First-principles data

SCAN predicts that the (10-10) surface of LiIO3 (space group P63) (14.0 Å film) has a computed E$_{gap}$ of 4.0 eV. Measurements on bulk LiIO3 (P63) find a band gap of 4.37 eV (298 K).
r2SCAN+SOC predicts that Nb$_2$VW(1 1 0) (space group Fm-3m) (t$_{film}$ = 9.0 Å) has a computed E$_{gap}$ of 0.0 eV.
HSE06 gives Mo$_6$NiRh (space group Pm-3) a computed E$_{gap}$ of 0.0 eV.
HSE06 predicts that V$_5$Mo$_7$(1 0 0) (space group C2/m) (t$_{film}$ = 19.4 Å) has a computed E$_{gap}$ of 0.0 eV.
HSE06 gives MnAuAg(1 1 0) (space group I4mm) (t$_{film}$ = 4.7 Å) a computed E$_{gap}$ of 0.0 eV.
PBEsol predicts that a (10-10) film of MgYAl (about 9 Å thick, with Sc for the outermost Y) has a computed E$_{gap}$ of 0.0 eV.
HSE06 predicts that Hf$_3$IrAu$_2$Al$_3$(10-10) (space group P-62m) (t$_{film}$ = 11.6 Å) has a computed E$_{gap}$ of 0.0 eV.
HSE12 predicts that a (001) film of AgBS2 (about 9 Å thick (on the ordered crystal's own axes)) has a computed E$_{gap}$ of 3.1 eV.
HSEsol+SOC predicts that In$_3$Al$_2$As$_4$Sb(0 1 0) (space group Imm2) (t$_{film}$ = 4.3 Å) has a computed E$_{gap}$ of 1.7 eV.
r2SCAN predicts that La$_2$Y$_4$LiAg$_5$ (space group I4/mmm) has a computed E$_{gap}$ of 0.0 eV.
HSEsol predicts that Sr$_2$TaNbO$_6$ (space group Fm-3m) has a computed E$_{gap}$ of 0.0 eV.
HSE12s predicts that Y$_4$BiTe$_3$(1 0 0) (space group I4/mmm) (t$_{film}$ = 12.2 Å) has a computed E$_{gap}$ of 0.0 eV.
HSE06 gives the (11-20) surface of YFeGe2 (space group R-3m) (8.0 Å film) (remark: not the ground state) a computed E$_{gap}$ of 0.0 eV.
HSE06 gives a (100) film of KGeF$_3$ (thickness: approx. 14 Å, indexing: ordered cell, substitution: Rb for outermost K) a computed E$_{gap}$ of 4.5 eV.
r2SCAN gives Ta$_2$Mn$_2$NbNi (space group C2/m) a computed E$_{gap}$ of 0.0 eV.
HSEsol predicts that a sheet of WMoSTe$_3$ (space group P2$_1$/m) (layer number N = 1) has a computed E$_{gap}$ of 1.6 eV.
HSEsol gives a sheet of Bi$_4$Sb$_2$Se$_4$Te$_5$ (space group Cm) (layer number N = 1) a computed E$_{gap}$ of 1.0 eV.
HSE06 predicts that the (100) surface of Ca2GeP2 (space group Cmc21) (7.6 Å film) has a computed E$_{gap}$ of 1.0 eV.
HISS+SOC predicts that delafossite copper gallium oxide(10-10) (t$_{film}$ = 6.9 Å) has a computed E$_{gap}$ of 0.0 eV. When bulk CuGaO2 (R-3m) is measured, the band gap is 2.55 eV (powder, optical absorption).
r2SCAN gives V$_3$W$_2$Al(1 0 1) (space group P4/mmm) (t$_{film}$ = 11.7 Å) a computed E$_{gap}$ of 0.0 eV.
PBEsol+SOC predicts that ScURe4 (space group P63mc) (remark: doubtful) has a computed E$_{gap}$ of 0.0 eV.
HISS gives Ti$_6$PdSb (space group Pm-3) a computed E$_{gap}$ of 0.0 eV.
HSEsol predicts that MgSbSe$_2$I (space group C2/m) has a computed E$_{gap}$ of 1.8 eV.
OFR2 predicts that La$_4$AuBr$_5$ (space group C2/m) has a computed E$_{gap}$ of 0.0 eV.